Q: What does LDA give for ZrCu₂Ge₂ (space group I4/mmm) (remark: without LO-TO splitting)?
A: The highest Γ-point phonon frequency is 310 cm-1.

Task: estimate the rVV10 result for HfZrSe₃Te (space group P3m1) (remark: without LO-TO splitting).
Answer: highest Γ-point phonon frequency 238 cm-1

Q: What does PET-OMat-S (machine-learned potential) give for MgHgTe2 (space group Pmn21) (remark: without LO-TO splitting)?
A: The highest Γ-point phonon frequency is 244 cm-1.

Q: What does r2SCAN give for Na₂MgZrSe₄ (space group P2/m) (remark: without LO-TO splitting)?
A: The highest Γ-point phonon frequency is 274 cm-1.

Q: What does MACE-MPA-0 (machine-learned potential) give for V₂Ir₃Sn (space group P4/mmm) (remark: without LO-TO splitting)?
A: The highest Γ-point phonon frequency is 266 cm-1.

Task: estimate the EAM (force field) result for ZrAg₅ (space group Cmmm) (remark: without LO-TO splitting).
Answer: highest Γ-point phonon frequency 196 cm-1

Task: estimate the PBEsol result for Pb₃Sn₂SeTe₄ (space group I4mm) (at a pressure of 3 GPa) (remark: without LO-TO splitting).
Answer: highest Γ-point phonon frequency 130 cm-1

Q: What does r2SCAN give for YbCu₂Si₂ (space group I4/mmm) (remark: without LO-TO splitting)?
A: The highest Γ-point phonon frequency is 443 cm-1.

Task: estimate the r2SCAN result for Mg3N2 (space group P63/mmc) (remark: without LO-TO splitting).
Answer: highest Γ-point phonon frequency 695 cm-1

Q: What does PBEsol give for LiLaAg₂P₂ (space group P3̄m1) (remark: without LO-TO splitting)?
A: The highest Γ-point phonon frequency is 330 cm-1.

Task: estimate the PBEsol+D4+SOC result for FrK₃Br₄ (space group Cmmm) (lattice parameters set to FrRb₃Br₄ values) (remark: without LO-TO splitting).
Answer: highest Γ-point phonon frequency 115 cm-1

Q: What does HSE06 give for Cu₂CdSiO₄ (space group C2/m) (remark: without LO-TO splitting)?
A: The highest Γ-point phonon frequency is 780 cm-1.

Task: estimate the EAM (force field) result for Pt₅Pd (space group Cmmm) ([001], [100] shear strain component = +1.5%) (remark: without LO-TO splitting).
Answer: highest Γ-point phonon frequency 180 cm-1

Q: What does HSE06 give for Li₃BiSe₄ (space group Cmmm) (remark: without LO-TO splitting)?
A: The highest Γ-point phonon frequency is 311 cm-1.

Q: What does MACE-MPA-0 (machine-learned potential) give for AuAg₃In₂ (space group Amm2) (remark: without LO-TO splitting)?
A: The highest Γ-point phonon frequency is 127 cm-1.

Task: estimate the rVV10 result for BiSeBr (space group P63mc) (+2.25% biaxial strain in the (0001) plane) (remark: without LO-TO splitting).
Answer: highest Γ-point phonon frequency 170 cm-1
In experiments on BiSeBr (Pnma), the highest zone-centre phonon is 180 cm⁻¹ (film, Raman).

Task: estimate the r2SCAN result for MgInGaTe₂S₂ (space group P1) (remark: without LO-TO splitting).
Answer: highest Γ-point phonon frequency 338 cm-1

Task: estimate the HSE06 result for GeSi4 (space group I-4m2) (at 1 GPa) (remark: without LO-TO splitting).
Answer: highest Γ-point phonon frequency 516 cm-1

Task: estimate the PBEsol result for LaTi₂Ni (space group P4/mmm) (lattice parameters set to LaSc₂Ni values) (remark: without LO-TO splitting).
Answer: highest Γ-point phonon frequency 192 cm-1

Task: estimate the r2SCAN+D3(BJ) result for BCl₃ (space group P6₃/m) (at a pressure of 1 GPa) (remark: without LO-TO splitting).
Answer: highest Γ-point phonon frequency 930 cm-1

Q: What does HSE06 give for Sr₃TiAl₂O₉ (space group P3̄m1) (remark: without LO-TO splitting)?
A: The highest Γ-point phonon frequency is 769 cm-1.

Q: What does PBEsol give for MoPt₂Au₂ (space group P3̄m1) (remark: without LO-TO splitting)?
A: The highest Γ-point phonon frequency is 232 cm-1.

Q: What does rVV10 give for MgAl₂Se₄ (space group R3̄m) (remark: without LO-TO splitting)?
A: The highest Γ-point phonon frequency is 450 cm-1.

Task: estimate the PBEsol result for B1 MgSe (uniaxial strain ε = -4.5% along [111]) (remark: without LO-TO splitting).
Answer: highest Γ-point phonon frequency 203 cm-1

Q: What does LDA give for LaCu2Sn3 (space group P6/mmm) (remark: without LO-TO splitting)?
A: The highest Γ-point phonon frequency is 198 cm-1.

Q: What does r2SCAN give for Pb₄SnS₄Se (space group R3̄m) (under biaxial strain of -2% in the (0001) plane) (remark: without LO-TO splitting)?
A: The highest Γ-point phonon frequency is 238 cm-1.

Task: estimate the r2SCAN+D3(BJ) result for LaH₂I (space group P3̄m1) (remark: without LO-TO splitting).
Answer: highest Γ-point phonon frequency 1049 cm-1

Q: What does r2SCAN+rVV10 give for CrF₆ (space group R3̄) (remark: without LO-TO splitting)?
A: The highest Γ-point phonon frequency is 724 cm-1.

Q: What does PBEsol give for Rb4I3BrF4 (space group Amm2) (+1.5% uniaxial strain along [001], other dimensions held) (remark: without LO-TO splitting)?
A: The highest Γ-point phonon frequency is 263 cm-1.

Q: What does r2SCAN give for CaMg₂P₂ (space group P3̄m1) (remark: without LO-TO splitting)?
A: The highest Γ-point phonon frequency is 330 cm-1.

Task: estimate the LDA result for SiBr₂Cl (space group C2/m) (at a pressure of 2 GPa) (remark: without LO-TO splitting).
Answer: highest Γ-point phonon frequency 598 cm-1

Task: estimate the r2SCAN result for SrPd (space group R-3m) (remark: without LO-TO splitting).
Answer: highest Γ-point phonon frequency 199 cm-1